HfMnRhGe (F-43m) / SevenNet-l3i5 (machine-learned potential) / atomic volume: 14.8 Å³ per atom
K2TeI3Br (Fmm2) / PET-MAD-S 1.6 (machine-learned potential) / atomic volume: 42.3 Å³ per atom
tetragonal perovskite potassium manganese trifluoride (I4/mcm) / PET-OMat-S+D3(BJ) (machine-learned potential) (remark: not the ground state) / atomic volume: 15.0 Å³ per atom [observed: KMnF3 (Pm-3m): volume = 14.70 Å³/atom (298 K, diffraction)]
Ti$_{3}$TaNb$_{2}$Ru$_{6}$ (P-3m1) / PBEsol / atomic volume: 14.8 Å³ per atom
A-type lanthana / PBEsol / atomic volume: 16.0 Å³ per atom [observed: La2O3 (Ia-3): volume = 18.62 Å³/atom (diffraction)]
Ag$_{4}$TeO$_{5}$ (I4/m) / r2SCAN / atomic volume: 13.7 Å³ per atom
LuScMn$_{4}$C$_{4}$ (F222) / PBEsol / atomic volume: 10.6 Å³ per atom
delta-TiH2 (Fm-3m) / SevenNet-0 (machine-learned potential) / atomic volume: 7.2 Å³ per atom [observed: volume = 7.25 Å³/atom (diffraction)]
Hf$_{2}$Zr$_{7}$TiZn$_{10}$ (I4mm) / PET-OMat-S (machine-learned potential) / atomic volume: 18.2 Å³ per atom
TaMoN$_{2}$ (P-3m1) / PBEsol / atomic volume: 10.2 Å³ per atom
PdAu$_{2}$In (I-4m2) / PBEsol / atomic volume: 17.0 Å³ per atom
HfTiV$_{10}$ (C2/m) / PBEsol / atomic volume: 13.9 Å³ per atom
AuPS$_{2}$ (Pm) / LDA / atomic volume: 20.5 Å³ per atom
americium(III) chloride (AmCl$_{3}$) (P6$_{3}$/m) / PBEsol / atomic volume: 24.0 Å³ per atom [observed: volume = 24.86 Å³/atom (diffraction)]
Hf4ZrCo5 (P4/mmm) / MACE-MPA-0 (machine-learned potential) / atomic volume: 15.7 Å³ per atom
Au$_{2}$Zn$_{2}$In (P4/mbm) / r2SCAN / atomic volume: 17.9 Å³ per atom
Mg3CdTa4Cu16 (P-43m) / PET-OMAD-S (machine-learned potential) / atomic volume: 13.4 Å³ per atom
Ba$_{4}$As$_{2}$S (Fd-3m) / PET-OMat-S+D3(BJ) (machine-learned potential) / atomic volume: 43.4 Å³ per atom
ScPoBr (Pmmn) / r²SCAN+D3(BJ)-ATM / atomic volume: 31.9 Å³ per atom
Nb$_{4}$ReMo (P2/m) / r2SCAN / atomic volume: 16.9 Å³ per atom
Sb4P2TeS3 (Cm) / rev-vdW-DF2 / atomic volume: 24.9 Å³ per atom
Li$_{11}$MgNi$_{4}$Ag$_{2}$ (Cm) / PBEsol / atomic volume: 13.7 Å³ per atom
SrAu$_{4}$CuGa$_{2}$ (R-3m) / PET-OMat-S (machine-learned potential) / atomic volume: 20.1 Å³ per atom
Y$_{4}$Ni$_{3}$RuGa (Cm) / PBEsol / atomic volume: 18.9 Å³ per atom